| Compound | Symmetry | Case | Functional | Remark | Result | expt. |
|---|---|---|---|---|---|---|
| Ba2Zr2Ti3O12 | R-3 | +4.5% uniaxial strain along [11-20] | SevenNet-l3i5+D3(BJ) (machine-learned potential) | - | strain energy per atom 13.56 meV per atom; σ (uniaxial, tension positive) 7.205 GPa | - |
| AlFe3 | Fm-3m | - | DFT-PBEsol | - | average Fermi velocity 2.404 10⁵ m/s; maximum spin magnetic moment on a single atom 2.307 Bohr magnetons | ordered moment = 2.14 μB (ordered bcc, for Fe, Fe site with eight Fe neighbours) |
| GeSe | - | two-dimensional (2D) nanosheet | DFT-PBEsol | - | a-axis lattice constant 3.942 Å; lattice parameter b 4.071 Å; ⟨dNN⟩ 2.505 Å; distance between the outermost atomic planes 2.641 Å; minimum distance from Se to its nearest neighbors 2.505 Å; maximum first-shell Se–neighbour separation r_max 2.664 Å | - |
| Sr2OsH6 | Fm-3m | - | DFT-PBEsol | without LO-TO splitting | top zone-centre optical mode 1896 cm⁻¹ | - |
| Ca2CuFeO4 | P4/mmm | +2.4% biaxial strain in the (001) plane | PBE+rVV10L | - | total magnetic moment per atom 0.43 μB per atom | - |
| Co7Zr4Ge6 | Im-3m | +0.8% biaxial strain in the (001) plane | DFT-PBEsol | - | mass density 8.473 g/cm³; ⟨dNN⟩ 2.490 Å; minimum distance from Co to its nearest neighbors 2.397 Å; maximum first-shell Co–neighbour separation r_max 2.504 Å; strain perpendicular to the (001) plane -0.630 % | - |
| Fe9Ga2Si | I4/mmm | - | DFT-PBE | - | mass density 7.867 g/cm³; ⟨dNN⟩ 2.472 Å; a-axis lattice constant 3.978 Å; cell length c 17.88 Å; ⟨d⟩ from the Si site to its 8 NNs 2.437 Å | - |
| Sr2LaNbO6 | Pmm2 | +3% biaxial strain in the (001) plane | DFT-PBEsol | - | CBM effective mass 0.55 m0 | - |
| NbW2CN2 | Cm | Cm order with 56% unlike pairs | DFT-PBE | - | cell volume per atom 11.3 Å3/atom | - |
| stannite SnCdCu2Se4 | I-42m | -1.6% biaxial strain in the (001) plane | PET-OMAD-S (machine-learned potential) | - | cell volume per atom 23.7 Å3/atom | unstrained SnCdCu2Se4 (I-42m): volume = 24.26 Å³/atom (diffraction) |
| PtHfSi | Pnma | - | DFT-HSE06 | doubtful: the step to a band edge, which was taken from another method's bands, may not hold here | computed VBM–CBM gap 0.00 eV | - |
| Ni4GeSi | P-6m2 | at 7.5 GPa | PET-MAD-S 1.6 (machine-learned potential) | - | cell volume per atom 10.7 Å3/atom | - |
| TiSSe | - | two-dimensional (2D) nanosheet, on the lattice of ZrSSe | DFT-HSE06 | - | computed direct band gap 1.117 eV | - |
| AlPtWTi | P4mm | - | DFT-PBEsol | - | D(E) averaged from about 0.2 eV below to about 0.2 eV above EF 0.766 states/eV per atom; average Fermi velocity 3.491 10⁵ m/s; polarization-averaged intraband plasma energy 4.357 eV; in-plane Drude plasma frequency 4.995 eV; Drude plasma frequency for light polarized along c 2.656 eV; ρλ perpendicular to the c-axis 8.317 10⁻¹⁶ Ω m² | - |
| NiLa2O4 | Fmmm | +2.25% shear strain between [001] and [110] | DFT-PBEsol | - | maximum spin magnetic moment on a single atom 1.156 Bohr magnetons; strain energy per atom 1.423 meV per atom; shear stress τ 1.567 GPa | unstrained NiLa2O4 (P42/ncm): ordered moment = 1.7 μB (for Ni, roughly) |
| GaB3N3P | Pmm2 | - | GFN1-xTB (tight binding) | - | CBM effective mass 0.73 m0 | - |
| MoSnPtS6 | P3m1 | - | rev-vdW-DF2 | - | a-axis lattice constant 3.509 Å; cell length c 16.71 Å; mass density 5.612 g/cm³; ⟨dNN⟩ 2.470 Å | - |
| Ti8CaSr7O24 | Pm-3m | +0.5% biaxial strain in the (111) plane | DFT-PBE | doubtful | orientationally averaged effective hole mass (harmonic average) 1.184 m0 | - |
| GaB4N5 | R3m | - | HSEsol | - | computed direct band gap 4.414 eV | - |
| Al3AsSb2 | P3m1 | - | r2SCAN+rVV10 | - | computed direct band gap 0.815 eV | - |
| AlGa5As6 | C222 | +1% biaxial strain in the (001) plane | DFT-PBE | - | maximum first-shell Al–neighbour separation r_max 2.493 Å; strain perpendicular to the (001) plane -0.892 % | - |
| hexagonal close-packed Ti | - | - | revTPSS | - | cell volume per atom 16.8 Å3/atom | volume = 17.64 Å³/atom (diffraction) |
| NbLi7O6 | R3 | - | HSE06@PBE | - | computed VBM–CBM gap 5.82 eV | - |
| NbTaK6Se16 | C2 | - | DFT-PBE | - | cell volume per atom 31.7 Å3/atom | - |
| Ge7C | P3m1 | - | revTPSS | - | cell volume per atom 20.4 Å3/atom | - |
| h-BN | P63/mmc | - | rev-vdW-DF2 | - | cell volume per atom 8.9 Å3/atom | volume = 9.04 Å³/atom (diffraction) |
| Pb2HfZrO6 | P4/mmm | - | DFT-r2SCAN | doubtful: it includes the strain energy of another functional's geometry | enthalpy of formation -2.77 eV per atom | - |
| TaMoS2Te2 | P-6m2 | -1.6% uniaxial strain along [0001] | rev-vdW-DF2 | - | D(E) averaged from about 0.2 eV below to about 0.2 eV above EF 0.751 states/eV per atom; strain energy per atom 1.252 meV per atom; σ (uniaxial, tension positive) -0.956 GPa | - |
| cubic SrHfO3 | Pm-3m | at 6 GPa | GW (G0W0 from PBE) | - | computed VBM–CBM gap 5.58 eV | SrHfO3 (cubic perovskite, Pm-3m) at ambient pressure: band gap = 6.1 eV |
| HfSSe | P3m1 | - | PBE+D3(BJ) | - | cell volume per atom 22.9 Å3/atom | - |
| AlInO3 | R3c | -2% biaxial strain in the (0001) plane | DFT-PBEsol | - | cell volume per atom 10.0 Å3/atom | - |
| In6Se5S | - | two-dimensional (2D) nanosheet | revPBE | doubtful | ionization potential 5.93 eV | - |